Computed values

Q: What does RPBE give for CdCl2-type nickel chloride in R-3m (remark: it relaxed far from the starting structure)?
A: The magnetic moment is 0.67 μB/atom.

Q: What does DFT (PBEsol) give for kotoite-type nickel orthoborate (remark: in its own antiferromagnetic order)?
A: The magnetic moment is 0.00 μB/atom.

Task: estimate the HSEsol result for V2GeC in P63/mmc.
Answer: magnetic moment 0.00 μB/atom

Task: estimate the revPBE+D3 result for filled skutterudite LaOs<sub>4</sub>Sb<sub>12</sub>.
Answer: magnetic moment 0.00 μB/atom

Task: estimate the vdW-DF-cx result for WTe2 in Pmn21.
Answer: magnetic moment 0.00 μB/atom

Task: estimate the HSE06 hybrid DFT result for Heusler Mn<sub>2</sub>VAl in Fm-3m.
Answer: magnetic moment 1.22 μB/atom
Experiment gives it a saturation moment per atom of 0.485 μB (L21, 5 K).

Q: What does r2SCAN0 give for HfAu<sub>2</sub> in I4/mmm?
A: The magnetic moment is 0.10 μB/atom.

Q: What does vdW-DF2 give for monoclinic sodium nickel oxide?
A: The magnetic moment is 0.25 μB/atom.

Q: What does optB86b-vdW give for GdScS<sub>3</sub> in Pnma (remark: in its own antiferromagnetic order)?
A: The magnetic moment is 0.00 μB/atom.

Task: estimate the revPBE+D3 result for Zr<sub>2</sub>Co in I4/mcm.
Answer: magnetic moment 0.00 μB/atom

Q: What does HSE06 hybrid DFT give for tetragonal trinickel phosphide?
A: The magnetic moment is 0.21 μB/atom.

Q: What does revPBE+D3 give for mullite-type Bi<sub>2</sub>Fe<sub>4</sub>O<sub>9</sub> (remark: D3 may have made this false; in its own antiferromagnetic order)?
A: The magnetic moment is 0.00 μB/atom.

Q: What does r2SCAN meta-GGA give for hexagonal Mn<sub>5</sub>Si<sub>3</sub> in P6<sub>3</sub>/mcm?
A: The magnetic moment is 1.75 μB/atom.

Q: What does PBE0 give for green phase BaTm<sub>2</sub>CuO<sub>5</sub> (remark: in its own antiferromagnetic order; 4f moments left out)?
A: The magnetic moment is 0.00 μB/atom.

Task: estimate the r2SCAN meta-GGA result for Pb<sub>2</sub>MnO<sub>4</sub> in P-42<sub>1</sub>c (remark: in its own antiferromagnetic order).
Answer: magnetic moment 0.00 μB/atom

Task: estimate the rVV10 result for blue vitriol (CuSO<sub>4</sub>·5H<sub>2</sub>O).
Answer: magnetic moment 0.05 μB/atom

Q: What does rVV10 give for calcium iridate in Cmcm (remark: in its own antiferromagnetic order)?
A: The magnetic moment is 0.00 μB/atom.
In the lab, it shows a saturation moment per atom of 0.008 μB (polycrystal, 5 K, SQUID magnetometry).

Q: What does SCAN give for A15 V<sub>3</sub>Sn?
A: The magnetic moment is 0.10 μB/atom.

Task: estimate the HSE06+D3 result for EuBiW<sub>2</sub>O<sub>9</sub> in Pnma.
Answer: magnetic moment 0.46 μB/atom

Task: estimate the revPBE+D3 result for Magnéli phase W<sub>10</sub>O<sub>29</sub> (remark: D3 may have made this false).
Answer: magnetic moment 0.00 μB/atom

Q: What does revPBE give for terbium iron garnet (Tb<sub>3</sub>Fe<sub>5</sub>O<sub>12</sub>) (remark: 4f moments left out)?
A: The magnetic moment is 0.25 μB/atom.
In experiments on Tb3Fe5O12 (Ia-3d), the saturation moment per atom is 0.91 μB (garnet).

Q: What does r2SCAN meta-GGA give for Ti<sub>3</sub>GeC<sub>2</sub> MAX phase?
A: The magnetic moment is 0.00 μB/atom.

Q: What does HSE06+D3 give for CoPt3 in Pm-3m?
A: The magnetic moment is 0.82 μB/atom.
When it is measured, the saturation moment per atom is 0.61 μB.

Q: What does rVV10 give for copper aluminate spinel?
A: The magnetic moment is 0.14 μB/atom.

Q: What does r2SCAN+rVV10 give for cubic Laves phase GdFe<sub>2</sub>?
A: The magnetic moment is 1.12 μB/atom.
Experiment gives it a saturation moment per atom of 1.2 μB (C15 Laves (MgCu2 type)).

Task: estimate the DFT-LDA result for Eu<sub>3</sub>In<sub>2</sub>P<sub>4</sub> in Pnnm.
Answer: magnetic moment 2.32 μB/atom

Task: estimate the DFT (PBE) result for rhombohedral titanium trifluoride.
Answer: magnetic moment 0.25 μB/atom

Q: What does HSEsol give for UAl3 in Pm-3m (remark: in its own antiferromagnetic order)?
A: The magnetic moment is 0.00 μB/atom.

Q: What does r2SCAN meta-GGA give for filled skutterudite LaFe<sub>4</sub>Sb<sub>12</sub> (remark: in its own antiferromagnetic order)?
A: The magnetic moment is 0.00 μB/atom.

Task: estimate the DFT (PBE) result for thortveitite-type manganese pyrophosphate (remark: in its own antiferromagnetic order).
Answer: magnetic moment 0.00 μB/atom

Q: What does revPBE give for SmCrO3 in Pnma (remark: in its own antiferromagnetic order; 4f moments left out)?
A: The magnetic moment is 0.00 μB/atom.

Task: estimate the OFR2 result for chromium(II) fluoride in P2<sub>1</sub>/c (remark: in its own antiferromagnetic order).
Answer: magnetic moment 0.00 μB/atom